{"compound": "CuAlCr4S8", "space_group": "I-4m2", "method": "r2SCAN", "max. atomic spin moment ms [Bohr magnetons]": 2.761, "measured": "CuAlCr4S8 (orthorhombic distorted breathing pyrochlore, Imm2): ordered moment 2.2 μB (for Cr, 2 K, powder neutron diffraction)"}
{"compound": "Mo4GaSe8", "space_group": "F-43m", "method": "PBEsol", "max. atomic spin moment ms [Bohr magnetons]": 0.138}
{"compound": "TiSnSe4", "space_group": "P3m1", "system": "neutral Sn interstitial, 24-atom cell", "method": "PW91", "max. atomic spin moment ms [Bohr magnetons]": 0.008}
{"compound": "HgMnO3", "space_group": "Pm-3m", "method": "r2SCAN", "max. atomic spin moment ms [Bohr magnetons]": 2.430}
{"compound": "CrO3", "space_group": "Ama2", "system": "nitrogen-for-oxygen substitution (N_O) (site 1 of 3), 4.17% N", "method": "PBE+D3(BJ)", "remark": "doubtful", "max. atomic spin moment ms [Bohr magnetons]": 0.485}
{"compound": "Sr2FeO3Cl", "space_group": "P4/nmm", "system": "(100)-oriented surface, 5.8 Å film", "method": "HSEsol", "remark": "not the ground state; doubtful: differences from other cells or methods may come from unequal k-meshes, smearings or other settings", "max. atomic spin moment ms [Bohr magnetons]": 3.883}
{"compound": "CdPtF6", "space_group": "R-3", "system": "gallium-for-cadmium substitution (Ga_Cd), 1 in 4", "method": "LAK", "max. atomic spin moment ms [Bohr magnetons]": 0.799}
{"compound": "LiMgVO4", "space_group": "Cmcm", "system": "neutral magnesium-on-vanadium antisite defect (Mg_V), 28-atom cell", "method": "PBEsol+U", "max. atomic spin moment ms [Bohr magnetons]": 0.723}
{"compound": "In4Sc4Cd4O15N", "space_group": "R3m", "method": "r2SCAN", "max. atomic spin moment ms [Bohr magnetons]": 0.614}
{"compound": "HCdOCl", "space_group": "P63mc", "system": "nitrogen-for-oxygen substitution (N_O), 1 in 8", "method": "r2SCAN", "remark": "doubtful", "max. atomic spin moment ms [Bohr magnetons]": 0.194}
{"compound": "kochkarite (PbBi4Te7)", "space_group": "P-3m1", "system": "neutral Pb-on-Te antisite (site 4 of 4), 36-atom cell", "method": "PBE+D3(BJ)", "max. atomic spin moment ms [Bohr magnetons]": 0.249}
{"compound": "L12 NbCo3", "system": "neutral cobalt-on-niobium antisite defect (Co_Nb), 32-atom cell", "method": "PBEsol", "max. atomic spin moment ms [Bohr magnetons]": 1.987}
{"compound": "IrFe2Ni", "space_group": "P4/mmm", "method": "PBEsol", "max. atomic spin moment ms [Bohr magnetons]": 2.674}
{"compound": "CuFeTi2O6", "space_group": "R3", "method": "r2SCAN", "max. atomic spin moment ms [Bohr magnetons]": 3.832}
{"compound": "rhombohedral CrCl3", "space_group": "R-3", "system": "sheet, 1 layer", "method": "optB88-vdW", "max. atomic spin moment ms [Bohr magnetons]": 2.938}
{"compound": "MnTe2", "system": "(001) slab, about 8 Å thick, with Ti for the outermost Mn", "method": "LDA", "max. atomic spin moment ms [Bohr magnetons]": 3.500}
{"compound": "Cs5RbCl6", "space_group": "P-3m1", "system": "neutral interstitial hydrogen atom (H_i), 36-atom cell", "method": "PBEsol", "remark": "doubtful", "max. atomic spin moment ms [Bohr magnetons]": 0.764}
{"compound": "CrSiTeS2", "system": "isolated sheet", "method": "WC", "remark": "not the ground state", "max. atomic spin moment ms [Bohr magnetons]": 2.788}
{"compound": "Ba2SrCo3O6", "space_group": "C2", "method": "HSE06", "max. atomic spin moment ms [Bohr magnetons]": 2.338}
{"compound": "Co3Zn2O8", "space_group": "P63mc", "method": "optB86b-vdW", "max. atomic spin moment ms [Bohr magnetons]": 0.605}
{"compound": "tetragonal FeTe", "space_group": "P4/nmm", "system": "sheet, 1 layer", "method": "optB88-vdW", "max. atomic spin moment ms [Bohr magnetons]": 1.937}
{"compound": "CoCl2", "space_group": "P-3m1", "system": "isolated sheet, 2 layers", "method": "revPBE", "max. atomic spin moment ms [Bohr magnetons]": 2.465}
{"compound": "CrTaO4", "space_group": "I41md", "system": "(110)-oriented surface, 9.3 Å film", "method": "PBE", "max. atomic spin moment ms [Bohr magnetons]": 3.005}
{"compound": "NiWO4", "space_group": "P2/c", "method": "PBEsol+U", "remark": "not the ground state", "max. atomic spin moment ms [Bohr magnetons]": 1.695, "measured": "ordered moment 2.25 μB (for Ni, by neutron diffraction, on a single crystal)"}
{"compound": "VCrCl6", "system": "isolated sheet", "method": "PBE", "max. atomic spin moment ms [Bohr magnetons]": 2.744}
{"compound": "HfTi3O8", "space_group": "P2", "system": "neutral titanium vacancy (V_Ti) (site 1 of 3), 24-atom cell", "method": "PBEsol", "max. atomic spin moment ms [Bohr magnetons]": 0.565}
{"compound": "K4IrO4", "space_group": "I4/m", "method": "r2SCAN+D3(BJ)", "max. atomic spin moment ms [Bohr magnetons]": 1.171}
{"compound": "Ni2HfTiO6", "space_group": "R3", "system": "chromium-for-nickel substitution (Cr_Ni) (site 1 of 2), 1 in 8", "method": "PBEsol", "remark": "doubtful", "max. atomic spin moment ms [Bohr magnetons]": 2.746}
{"compound": "ScHO2", "space_group": "Cmc21", "system": "nitrogen-for-oxygen substitution (N_O) (3-fold site), 6.25% N", "method": "rev-vdW-DF2", "remark": "doubtful: the cells may differ in a second way, such as a distortion that only some of them made, so their differences needn't come from the stated change", "max. atomic spin moment ms [Bohr magnetons]": 0.374}
{"compound": "VS2O8", "space_group": "R3", "method": "r2SCAN", "max. atomic spin moment ms [Bohr magnetons]": 1.143}
{"compound": "MnNiCl2I2", "space_group": "Cm", "method": "rev-vdW-DF2", "max. atomic spin moment ms [Bohr magnetons]": 4.347}
{"compound": "WMoS2Se2", "space_group": "P-6m2", "system": "neutral tungsten vacancy (V_W), 24-atom cell", "method": "TPSS", "max. atomic spin moment ms [Bohr magnetons]": 0.000}